We ran PBE+D3 on monoclinic cadmium zinc oxide CdZn$_{2}$O$_{3}$ (Cm, #8) (uniaxial [100] strain of -1.5%) and found that its strain-induced change in total energy is 0.747 meV/atom and its stress along the uniaxial loading direction (positive for tension) is -1.209 GPa.

We ran DFT (LDA) on MoFeAl6 (C2/m) (-2.4% biaxial strain in the (100) plane) and found that its D(E) averaged from about 0.2 eV below to about 0.2 eV above E$_{F}$ is 0.524 states/eV per atom, its strain-induced change in total energy is 16.32 meV/atom and its ⟨σ$_{∥}$⟩ (tension positive) is -8.318 GPa.

Measurements on Mo (Im-3m) find a volume of 15.57 Å³/atom (diffraction). When Mo (Im-3m) is calculated with DFT-PBEsol, the volume is 15.3 A^3/atom.

When cubic Na-Sn compound NaSn$_{3}$ (Pm-3m, #221) (uniaxial [001] strain of +2.4%) is calculated with DFT (LDA), the volume is 25.0 A^3/atom.

We ran DFT-r2SCAN on orthorhombic ordered Hf$_{0.5}$Ti$_{1.5}$N (Pmn2$_{1}$, #31) ((001) biaxial strain, ε = +2.4%) and found that its volume is 13.4 A^3/atom.

We ran DFT-PBEsol on monoclinic ruthenium antimonide Ru$_{3}$Sb$_{4}$ (C2/m, #12) (uniaxial [010] strain of +1.5%) and found that its volume is 19.6 A^3/atom.

We ran DFT-PBEsol on NaLiTa2O6 (R3) and found that its effective mass of electrons is 0.87 m₀.

When trigonal TiGeSi$_{2}$O$_{8}$ (P3m1, #156) (under 10 GPa pressure) is calculated with PBEsol+U, the computed bandgap energy is 4.74 eV.

We ran DFT-PBE on tetragonal Lu$_{2}$PN (P4/mmm, #123) and found that its elastic modulus C$_{33}$ is 254.8 GPa, its elastic modulus C$_{44}$ is 78.22 GPa, its isotropic Poisson ratio (VRH) is 0.181, its speed of sound (longitudinal, polycrystalline) is 4.964 km s⁻¹, its transverse elastic wave velocity in the polycrystal is 3.098 km s⁻¹ and its Debye temperature derived from elastic moduli is 391.3 K.

We ran DFT-PBE on TiSiO4 (P-6m2) (-0.5% uniaxial strain along [11-20]) and found that its wavenumber of the lowest-lying optical phonon at the Brillouin zone centre (negative if imaginary) is -33.87 cm-1, its ⟨ε$_{∞}$⟩ is 2.593 and its directionally averaged long-wavelength refractive index is 1.610.

When tetragonal potassium mercury oxide K$_{2}$HgO$_{2}$ (I4/mmm, #139) ((110) biaxial strain, ε = -2%) is calculated with DFT-PBE, the computed bandgap energy is 2.15 eV.

When trigonal ordered Ga$_{0.5}$Al$_{0.5}$N (P3m1, #156) ((0001) biaxial strain, ε = -3%) is calculated with DFT-PBEsol, the computed minimum direct band gap is 2.661 eV.

When a 2D form of Hf$_{4}$P$_{2}$Se$_{3}$SCl$_{2}$ is calculated with DFT-PBEsol, the unit cell dimension a is 7.301 angstrom, the lattice constant b is 12.72 angstrom, the average nearest-neighbor distance is 2.547 angstrom and the z$_{max}$ − z$_{min}$ of the atomic positions is 3.122 angstrom.

When antiperovskite CdCNi$_{3}$ is calculated with DFT-r2SCAN, the wavenumber of the lowest-lying optical phonon at the Brillouin zone centre (negative if imaginary) is 130.4 cm-1.

When SnGe3 (P-4m2) is calculated with DFT-r2SCAN, the volume is 25.8 A^3/atom.

We ran DFT-PBEsol on CoMn (P-6m2) (remark: doubtful) and found that its D(E) averaged from about 0.2 eV below to about 0.2 eV above E$_{F}$ is 1.299 states/eV per atom and its average Fermi velocity is 3.211 10⁵ m/s.

We ran DFT-PBEsol on rhombohedral K$_{4}$AsF (R-3m, #166) and found that its theoretical density is 2.322 g cm⁻³, its average nearest-neighbor distance is 2.878 angstrom, its unit cell dimension a is 5.735 angstrom, its unit-cell parameter c is 18.86 angstrom and its mean distance between the K site and its first-shell neighbors is 3.266 angstrom.

We ran SevenNet-0+D3(BJ) (machine-learned potential) on trigonal ordered WS$_{0.5}$Se$_{0.5}$Te (P3m1, #156) ((0001) biaxial strain, ε = +1.5%) and found that its volume is 21.9 A^3/atom.

When tetragonal PdNiGeSi (P4mm, #99) is calculated with rSCAN, the D(E) averaged from about 0.2 eV below to about 0.2 eV above E$_{F}$ is 0.272 states/eV per atom and the average Fermi velocity is 6.931 10⁵ m/s.

When Cs2AgCrCl6 (P-3m1) (+2% uniaxial strain along [11-20]) is calculated with DFT (LDA), the maximum local spin moment is 2.710 μ_B, the strain-induced change in total energy is 1.020 meV/atom and the stress along the uniaxial loading direction (positive for tension) is 0.617 GPa.

When trigonal ordered Sc$_{0.5}$In$_{0.5}$N (P3m1, #156) ((0001) biaxial strain, ε = -3%) is calculated with HSEsol, the computed bandgap energy is 2.44 eV.

We ran DFT-PBE on orthorhombic Ru-Co-Pd-Ni compound RuCoPdNi (Pmmm, #47) (fixed FeCoPdNi cell) and found that its average nearest-neighbor distance is 2.566 angstrom and its ⟨d⟩ from the Ru site to its 12 NNs is 2.596 angstrom.

We ran PET-OMat-S (machine-learned potential) on tetragonal hafnium molybdenum oxide HfMoO$_{5}$ (I4mm, #107) (under 7.5 GPa pressure) and found that its volume is 18.1 A^3/atom.

We ran PET-OMAD-S (machine-learned potential) on rhombohedral lithium platinum sulfide LiPt$_{2}$S$_{3}$ (R-3m, #166) and found that its formation energy from the elements is -0.63 eV/atom.

When orthorhombic tantalum tungsten nitride TaWN$_{2}$ (Pmm2, #25) ((010) biaxial strain, ε = +2%) is calculated with DFT-PBE, the longest Ta–neighbour distance in the first coordination sphere is 2.261 angstrom and the strain along the (010) plane normal is -1.150 %.

We ran DFT-PBE on trigonal Pb$_{2}$MgSe$_{2}$Te (P-3m1, #164) (uniaxial [0001] strain of +0.8%) and found that its directionally averaged hole effective mass (harmonic mean) is 0.226 m₀, its strain-induced change in total energy is 0.268 meV/atom and its stress along the uniaxial loading direction (positive for tension) is 0.418 GPa.

When rhombohedral Ta-Co-Al compound Ta$_{3}$Co$_{8}$Al (R3m, #160) is calculated with TPSS, the computed bandgap energy is 0.00 eV.

Experimentally, Ga7Te10 (R32) at ambient pressure has a volume of 31.10 Å³/atom (diffraction). We ran PET-MAD-S 1.6 (machine-learned potential) on rhombohedral gallium telluride Ga$_{7}$Te$_{10}$ (R32, #155) (under 8 GPa pressure) and found that its volume is 26.5 A^3/atom.

When trigonal W$_{3}$TiS$_{5}$Se$_{3}$ (P3m1, #156) is calculated with rev-vdW-DF2, the volume is 19.2 A^3/atom.

When rock-salt InN (Fm-3m) is calculated with DFT-PBEsol, the Voigt–Reuss–Hill shear modulus is 104.2 GPa, the aggregate Young's modulus Y (VRH) is 261.6 GPa, the elastic modulus C$_{11}$ is 286.4 GPa, the elastic modulus C$_{12}$ is 124.0 GPa and the elastic modulus C$_{44}$ is 123.1 GPa.

We ran PET-OMat-S (machine-learned potential) on rhombohedral platinum cobalt iridium silicide Pt$_{2}$CoIrSi$_{8}$ (R3m, #160) and found that its B$_{0}$ is 153 GPa.

We ran rev-vdW-DF2 on orthorhombic ordered Ga$_{0.5}$Al$_{0.5}$BN$_{2}$ (Pmm2, #25) (remark: doubtful) and found that its directionally averaged hole effective mass (harmonic mean) is 1.164 m₀.